Computed values

MgInAlSiO6 (R3, No. 146); HSE06; calculated lowest direct bandgap 5.04 eV
gallium tin iodide (GaSnI3) (R-3, No. 148); r2SCAN+rVV10; calculated lowest direct bandgap 1.45 eV; calculated band gap including spin-orbit coupling 1.29 eV
Lu2ScAlO6 (P21/c); HSE06; calculated lowest direct bandgap 6.67 eV; ρ 7.89 g/cm3; energy above the convex hull of competing phases 48 meV atom⁻¹
rubidium cadmium oxide (Rb2CdO2) (P-62m, No. 189); HSE06; calculated lowest direct bandgap 0.41 eV
Rb2WS4 (rubidium tetrathiotungstate) (P2_1/m, No. 11); HSE06+D3; calculated lowest direct bandgap 2.94 eV; calculated band gap including spin-orbit coupling 2.90 eV; ρ 3.98 g/cm3; energy above the convex hull of competing phases 11 meV atom⁻¹
CuGeSiP3 (Cm, No. 8); HSE06; calculated lowest direct bandgap 0.43 eV; calculated band gap including spin-orbit coupling 0.37 eV
RbAg(OH)4 (C2/m, No. 12); HSE06; calculated lowest direct bandgap 3.24 eV
CsKAgSeBr (Cmc2_1, No. 36); r2SCAN+rVV10; calculated lowest direct bandgap 0.94 eV
Y4AlO6(AsO4) (Cc, No. 9); r2SCAN0; calculated lowest direct bandgap 6.68 eV; calculated band gap including spin-orbit coupling 6.66 eV; ρ 4.63 g/cm3
lithium copper oxide (LiCuO) (I4/mmm, No. 139); r2SCAN; calculated lowest direct bandgap 2.07 eV
SrPb2NdGaTi3O12 (P1, No. 1); HSE06 (remark: 4f levels left out); calculated lowest direct bandgap 3.86 eV; calculated band gap including spin-orbit coupling 3.80 eV
NaZn3GaTeSe4 (P2_12_12_1, No. 19); HSE06; calculated lowest direct bandgap 2.24 eV
KLiCu2Si4O10F2 (P-1, No. 2); r2SCAN+U; calculated lowest direct bandgap 2.70 eV
BeSi4O9 (Aem2, No. 39); HSE06; calculated lowest direct bandgap 7.80 eV
ZnAl2SiN4 (Pmn2_1, No. 31); HSE06; calculated lowest direct bandgap 5.35 eV
Sn2GeO6 (P2_1/c, No. 14); HSE06; calculated lowest direct bandgap 2.93 eV; calculated band gap including spin-orbit coupling 2.94 eV
Hf2N2Po (Immm, No. 71); HSE06; calculated lowest direct bandgap 1.02 eV; calculated band gap including spin-orbit coupling 0.74 eV
cesium gold iodide (Cs3AuI2) (P4/mmm, No. 123); HSE06; calculated lowest direct bandgap 3.44 eV
indium gallium arsenide (In4GaAs5) (I-4, No. 82); HSE06; calculated lowest direct bandgap 0.57 eV; calculated band gap including spin-orbit coupling 0.44 eV; vs experimental value: Ga0.2In0.8As (alloy, F-43m): band gap 0.51 eV (film, 300 K, direct, epitaxial single crystal on (100) GaAs, n = 1e17 to 1e18 cm-3, electroreflectance); In0.8Ga0.2As (alloy, zinc blende, F-43m): band gap 0.56 eV (film, 77 K, photoluminescence)
KBaSrLaTi4O12 (Pmm2, No. 25); HSE06; calculated lowest direct bandgap 3.57 eV; ρ 5.38 g/cm3
NaLiSc2Hf4S12 (Cm, No. 8); HSE06; calculated lowest direct bandgap 2.46 eV; calculated band gap including spin-orbit coupling 1.77 eV
SbAsI6 (R3, No. 146); HSE06; calculated lowest direct bandgap 2.57 eV; calculated band gap including spin-orbit coupling 2.17 eV
CsBe2Al2SbTe4 (P-42_1m, No. 113); HSE06+D3; calculated lowest direct bandgap 2.00 eV; calculated band gap including spin-orbit coupling 1.77 eV; ρ 5.02 g/cm3; energy above the convex hull of competing phases 51 meV atom⁻¹
Na2CaOsN4 (I-42m); r2SCAN; calculated lowest direct bandgap 2.37 eV
AgSbTe2 (silver antimony telluride) (R3m, No. 160); r2SCAN+rVV10; calculated lowest direct bandgap 0.86 eV
PdS2 (P-1); HSE06; calculated lowest direct bandgap 2.10 eV
ZnAlPSe (R3m, No. 160); HSE06+D3; calculated lowest direct bandgap 3.27 eV; calculated band gap including spin-orbit coupling 2.77 eV; ρ 4.02 g/cm3; energy above the convex hull of competing phases 16 meV atom⁻¹
Mn3Al3O8 (C2/m); HSE06; calculated lowest direct bandgap 3.01 eV; ρ 4.39 g/cm3; energy above the convex hull of competing phases 12 meV atom⁻¹
bismuth rhodium oxide (BiRhO3) (R-3, No. 148); HSE06+D3; calculated lowest direct bandgap 2.45 eV; calculated band gap including spin-orbit coupling 2.14 eV; ρ 8.54 g/cm3; energy above the convex hull of competing phases 101 meV atom⁻¹; vs experimental value: BiRhO3 (Pnma): band gap 1.3 eV (powder, diffuse reflectance)
magnesium gallium tin arsenide (MgGa2SnAs4) (I-42m, No. 121); HSE06; calculated lowest direct bandgap 1.17 eV
strontium lanthanum aluminum oxide (Sr2LaAlO5) (C2, No. 5); HSE06; calculated lowest direct bandgap 5.43 eV; ρ 5.48 g/cm3
chalcopyrite zinc germanium phosphide (I-42d, No. 122); HSE06; calculated lowest direct bandgap 2.04 eV; calculated band gap including spin-orbit coupling 1.87 eV; vs experimental value: smallest direct gap 2.37 eV (chalcopyrite, 300 K, A transition, pseudodirect material), band gap 2.2 eV (chalcopyrite, 298 K)